DFT results

When TaNO [C2/m] (-1.2% biaxial strain in the (100) plane) is calculated with r2SCAN meta-GGA, the volume is 13 Å³/atom. As measured, unstrained TaNO (C2/m) has a volume of 13.51 Å³/atom (diffraction).
When B2 TiIr is calculated with r2SCAN meta-GGA, the volume is 15 Å³/atom. Experiment gives TiIr (P4/mmm) a volume of 14.74 Å³/atom (diffraction).
We ran SevenNet-l3i5 (machine-learned potential) on tetragonal PrSeF [P4/nmm] and found that its volume is 20 Å³/atom.
When tetragonal In₄GeSb₂Se [I4̄2m] is calculated with GGA-PBEsol (remark: without LO-TO splitting), the top optical phonon is 217 cm-1.
When triclinic AlIn₃N₂PAs [P1] (-2% [001] uniaxial strain) is calculated with PET-MAD-S 1.6 (machine-learned potential), the lowest optical phonon at the zone centre (negative if imaginary) is 83.68 cm⁻¹.
When tetragonal CsAgPo [P4/nmm] ((001) biaxial strain, ε = +3%) is calculated with HSE06 hybrid DFT, the lattice constant a is 5.351 Å, the lattice constant c is 8.388 Å, the density is 6.218 g/cm³, the mean distance to the nearest neighbour is 3.315 Å, the shortest distance from Ag to its first shell of neighbours is 3.070 Å and the longest distance from Ag to its first shell of neighbours is 3.070 Å.
We ran BEEF-vdW on cubic PdAuIn₂ [Fm3̄m] (fixed PdNiIn₂ cell) and found that its lowest optical phonon at the zone centre (negative if imaginary) is 107.5 cm⁻¹.
We ran r2SCAN meta-GGA on orthorhombic CoGe₂ (cobalt digermanide) [Pnnm] and found that its phonon-limited resistivity at 300 K is 30 μΩ cm. When CoGe2 (phase not stated) is measured, the resistivity is 35 μΩ cm.
When monoclinic GeBiTe₂Se [C2] ((001) biaxial strain, ε = -0.5%) is calculated with r²SCAN+D3(BJ) (remark: without LO-TO splitting), the top optical phonon is 300 cm-1.
We ran GGA-PBEsol on monoclinic MgHf₂N [C2/m] and found that its lattice constant a is 5.543 Å, its lattice constant b is 3.202 Å, its lattice constant c is 7.833 Å, its density is 9.720 g/cm³, its mean distance to the nearest neighbour is 2.457 Å and its mean distance from Hf to its 3 nearest neighbours is 2.221 Å.
When Y3Zn2 [Cmmm] is calculated with r2SCAN meta-GGA, the density of states within about 0.2 eV of the Fermi level is 1.193 states/eV per atom, the Drude plasma energy (mean over directions) is 3.173 eV and the resistivity times mean free path, ρλ (mean over directions) is 16.20 10⁻¹⁶ Ω m².
We ran r2SCAN meta-GGA on TlIn2H3F6 [C2/m] and found that its energy of formation is -1.7 eV/atom.
We ran GGA-PBEsol on triclinic Zn₃HgW₂O₈ [P1] (-1.2% [001] uniaxial strain) and found that its computed smallest direct gap is 1.250 eV.
We ran GAM on monoclinic CaWO₄ (calcium tungstate) [P2/c] and found that its mean electronic relative permittivity is 4.062 and its long-wavelength refractive index (mean over directions) is 2.015. When CaWO4 (I41/a) is measured, the electronic permittivity is 3.4 (in the basal plane). When CaWO4 (tetragonal, I41/a) is measured, the refractive index is 1.92 (anisotropic).
When Mo3W [Pm-3n] is calculated with TM, the density of states within about 0.2 eV of the Fermi level is 0.524 states/eV per atom.
When tetragonal La₄SiGeS₂ [I4̄m2] is calculated with HSE06 hybrid DFT, the volume is 28 Å³/atom.
When hexagonal TaRhCo [P6₃/mmc] ((0001) biaxial strain, ε = +3%) is calculated with MACE-MPA-0 (machine-learned potential) (remark: without LO-TO splitting), the top optical phonon is 234 cm-1.
We ran SevenNet-l3i5 (machine-learned potential) on tetragonal BaPtZnAl₂ [I4mm] (remark: without LO-TO splitting) and found that its top optical phonon is 260 cm-1.
When Ag2Ga2SeSTe2 [C2] is calculated with r2SCAN meta-GGA (remark: without LO-TO splitting), the top optical phonon is 319 cm-1.
We ran HSE06 hybrid DFT on monoclinic NaSbTi₂O₆ [C2/m] and found that its volume is 15 Å³/atom.
We ran GGA-PBEsol on trigonal HgZn₇S₆Se₂ [P3m1] and found that its elastic constant C13 is 44.50 GPa, its elastic constant C33 is 136.3 GPa, its elastic constant C44 is 24.96 GPa, its Poisson's ratio (Hill average) is 0.319, its longitudinal speed of sound in a polycrystal is 4.676 km/s and its transverse speed of sound in a polycrystal is 2.410 km/s.
When tetragonal Cd₂PtAg [P4/mmm] is calculated with GGA-PBEsol, the lowest optical phonon at the zone centre (negative if imaginary) is -37.65 cm⁻¹.
We ran GGA-PBEsol on LiFeO6Cl [P312] (remark: without LO-TO splitting) and found that its top optical phonon is 768 cm-1.
We ran HISS on orthorhombic Ca₄Au₄As₃P [Fmm2] and found that its computed band gap is 0.0 eV.
We ran M11-L on Ra2ZnSO6 [Fm-3m] and found that its density of states within about 0.2 eV of the Fermi level is 0.370 states/eV per atom.
We ran GGA-PBEsol on hexagonal WAs₂ (tungsten diarsenide) [P6₄22] (fixed TaAs₂ cell) and found that its computed band gap is 0.0 eV.
When tetragonal Hg₂GeTe₄ [I4̄2m] is calculated with MACE-MPA-0 (machine-learned potential), the elastic constant C44 is 15.67 GPa, the Poisson's ratio (Hill average) is 0.222, the longitudinal speed of sound in a polycrystal is 2.192 km/s, the transverse speed of sound in a polycrystal is 1.310 km/s and the elastic Debye temperature is 130.2 K.
We ran r2SCAN meta-GGA on tetragonal B₂PSb [I4̄2d] and found that its volume is 15 Å³/atom.
When tetragonal ScInAl₂N₄ [P4̄m2] ((001) biaxial strain, ε = +1.6%) is calculated with r2SCAN meta-GGA, the lattice constant a is 3.334 Å, the lattice constant c is 9.165 Å, the density is 4.398 g/cm³, the mean distance to the nearest neighbour is 1.979 Å, the shortest distance from In to its first shell of neighbours is 2.149 Å and the longest distance from In to its first shell of neighbours is 2.149 Å.
We ran PET-OMat-S (machine-learned potential) on orthorhombic NbC (niobium carbide) [Cmcm] (fixed NbB cell) (remark: without LO-TO splitting) and found that its top optical phonon is 511 cm-1.
When tetragonal Pb₄SnS₃Se₂ [I4mm] is calculated with HSE06 hybrid DFT, the computed smallest direct gap is 0.314 eV.
When trigonal In₃SbTe₂ (IST) [P3̄m1] is calculated with SCAN, the density of states within about 0.2 eV of the Fermi level is 0.285 states/eV per atom.